{"compound": "tetragonal Mo4Nb", "space_group": "No. 87", "method": "SG4", "formation energy [eV atom⁻¹]": -0.07}
{"compound": "HfZrIr3Ni3", "space_group": "Pmm2", "system": "1 + 1 superlattice", "method": "r2SCAN", "average nearest-neighbor distance around Zr (CN = 12) [Å]": 2.727}
{"compound": "orthorhombic Al10CuIr", "space_group": "No. 47", "system": "(2,2) superlattice", "method": "r2SCAN", "formation energy [eV atom⁻¹]": -0.21}
{"compound": "tetragonal BCLaRh", "space_group": "No. 129", "method": "PBEsol", "mean atomic volume [Å³/atom]": 14.4}
{"compound": "trigonal Cu4MgPd6Zn", "space_group": "No. 164", "system": "(1,1) superlattice", "method": "LDA", "remark": "doubtful: it includes the strain energy of another functional's geometry", "formation energy [eV atom⁻¹]": -0.32}
{"compound": "tetragonal CoCrCuIn", "space_group": "No. 123", "system": "(2,2) superlattice", "method": "PBEsol", "mean atomic volume [Å³/atom]": 13.5}
{"compound": "monoclinic Co2Fe2Ni3Pd3", "space_group": "No. 6", "system": "(1,1) superlattice", "method": "EAM (force field)", "mean atomic volume [Å³/atom]": 12.4}
{"compound": "rhombohedral NbSSe", "space_group": "No. 160", "system": "(2,2) superlattice", "method": "HSE12", "density of electronic states g(E) within roughly 0.4 eV on either side of the Fermi level [states/eV per atom]": 0.571}
{"compound": "rhombohedral CSY2", "space_group": "No. 160", "method": "HSE06", "mean atomic volume [Å³/atom]": 18.9}
{"compound": "orthorhombic Co2Cu3Pt", "space_group": "No. 38", "method": "LDA", "density of electronic states g(E) within roughly 0.4 eV on either side of the Fermi level [states/eV per atom]": 0.943, "electron spin polarization in an energy window around EF [%]": -58.14, "largest local magnetic moment (spin contribution) [μ_B]": 1.631}
{"compound": "rhombohedral CsSbTe2", "space_group": "No. 160", "method": "PBEsol", "conduction-band effective mass [mₑ]": 0.14}
{"compound": "trigonal InScTe2", "space_group": "No. 164", "system": "(1,1) superlattice", "method": "optPBE-vdW", "formation energy [eV atom⁻¹]": -0.89}
{"compound": "MgO", "space_group": "Fm-3m", "method": "PBEsol+D3(BJ)", "longitudinal sound speed in the polycrystalline material [km s⁻¹]": 9.778, "transverse sound velocity vt of the polycrystalline aggregate [km s⁻¹]": 6.100, "elastic Debye temperature θD [K]": 957.2, "measured": "longitudinal speed of sound 9.71 km/s (298 K), transverse speed of sound 6.05 km/s (Voigt-Reuss-Hill average of measured elastic constants), Debye temperature 936 K (periclase, 298 K, from elastic constants, from room-temperature elastic moduli)"}
{"compound": "tetragonal Ga7MgSr2", "space_group": "No. 115", "method": "PET-OMat-S (machine-learned potential)", "C44 [GPa]": 29.27, "Voigt-Reuss-Hill Poisson ratio ν_VRH": 0.242, "longitudinal sound speed in the polycrystalline material [km s⁻¹]": 3.974, "transverse sound velocity vt of the polycrystalline aggregate [km s⁻¹]": 2.318, "elastic Debye temperature θD [K]": 272.0}
{"compound": "monoclinic B3C3W4", "space_group": "No. 12", "system": "(2,2) superlattice", "method": "r2SCAN", "density [g/cm³]": 13.40, "average nearest-neighbor distance ⟨dNN⟩ [Å]": 1.867, "cell parameter a [Å]": 20.02, "cell parameter along the b axis [Å]": 2.957, "cell length c [Å]": 6.746, "β (conventional cell) [°]": 93.77}
{"compound": "MnMoCo2Ni4", "space_group": "P4/mmm", "system": "1 + 1 superlattice", "method": "SCAN+rVV10", "density of electronic states g(E) within roughly 0.4 eV on either side of the Fermi level [states/eV per atom]": 0.727, "electron spin polarization in an energy window around EF [%]": -2.22, "largest local magnetic moment (spin contribution) [μ_B]": 3.643}
{"compound": "orthorhombic Co2SiY", "space_group": "No. 63", "method": "PBEsol", "mean atomic volume [Å³/atom]": 14.9}
{"compound": "tetragonal CMgZn", "space_group": "No. 129", "system": "(1,1) superlattice", "method": "TM", "formation energy [eV atom⁻¹]": 0.42}
{"compound": "tetragonal Co2InS2", "space_group": "No. 139", "method": "PBEsol", "net spin moment [μB/atom]": 0.32}
{"compound": "CdBr2", "system": "sheet, two layers, parallel, Br over Br", "method": "LDA", "ionization potential (IP) [eV]": 7.25}
{"compound": "orthorhombic Cr2Rh3Ru3Zn4", "space_group": "No. 47", "system": "(2,2) superlattice", "method": "r2SCAN", "remark": "doubtful: it includes the strain energy of another functional's geometry", "formation energy [eV atom⁻¹]": -0.13}
{"compound": "monoclinic CoPdSi2", "space_group": "No. 11", "system": "(1,1) superlattice", "method": "SOGGA", "density of electronic states g(E) within roughly 0.4 eV on either side of the Fermi level [states/eV per atom]": 0.313}
{"compound": "trigonal AlGaN2", "space_group": "No. 156", "system": "(2,2) superlattice", "method": "PBEsol", "transverse sound velocity vt of the polycrystalline aggregate [km s⁻¹]": 4.887, "elastic Debye temperature θD [K]": 728.9}
{"compound": "tetragonal Ag5Pt", "space_group": "No. 123", "method": "r2SCAN", "mean atomic volume [Å³/atom]": 16.9}
{"compound": "TiRh4ZnCdAl", "space_group": "P4mm", "system": "2 + 2 superlattice", "method": "r2SCAN", "density [g/cm³]": 9.626, "average nearest-neighbor distance ⟨dNN⟩ [Å]": 2.631, "cell parameter a [Å]": 4.304, "cell length c [Å]": 12.37, "average nearest-neighbor distance around Zn (CN = 8) [Å]": 2.612, "average nearest-neighbor distance around Cd (CN = 8) [Å]": 2.690}
{"compound": "orthorhombic AsGd2O8V", "space_group": "No. 51", "system": "(2,2) superlattice", "method": "HSE06", "largest local magnetic moment (spin contribution) [μ_B]": 6.943}
{"compound": "orthorhombic Al2LaPd", "space_group": "No. 63", "method": "r2SCAN", "density [g/cm³]": 5.675, "average nearest-neighbor distance ⟨dNN⟩ [Å]": 2.730, "cell parameter a [Å]": 4.415, "cell parameter along the b axis [Å]": 18.10, "cell length c [Å]": 4.384, "average nearest-neighbor distance around Al (CN = 3) [Å]": 2.568}
{"compound": "tetragonal STeZn2", "space_group": "No. 122", "method": "HSE06", "calculated Eg [eV]": 2.42, "measured": "ZnS0.5Te0.5 (alloy): band gap 2.36 eV"}
{"compound": "tetragonal NiPtZn6", "space_group": "No. 129", "system": "(2,2) superlattice", "method": "r2SCAN", "calculated Eg [eV]": 0.00}
{"compound": "tetragonal CuLiRu2Sc4", "space_group": "No. 129", "system": "(2,2) superlattice", "method": "PET-OMat-S (machine-learned potential)", "G_VRH [GPa]": 38.57, "polycrystalline Young's modulus (Hill) [GPa]": 102.3, "Voigt-Reuss-Hill Poisson ratio ν_VRH": 0.326, "longitudinal sound speed in the polycrystalline material [km s⁻¹]": 5.223, "transverse sound velocity vt of the polycrystalline aggregate [km s⁻¹]": 2.653, "elastic Debye temperature θD [K]": 343.3}
{"compound": "YSiGe", "space_group": "P6/mmm", "system": "3 + 3 superlattice", "method": "HSE06", "mean atomic volume [Å³/atom]": 20.4}
{"compound": "hexagonal CMgMoZr", "space_group": "No. 186", "method": "r2SCAN", "density of electronic states g(E) within roughly 0.4 eV on either side of the Fermi level [states/eV per atom]": 0.687}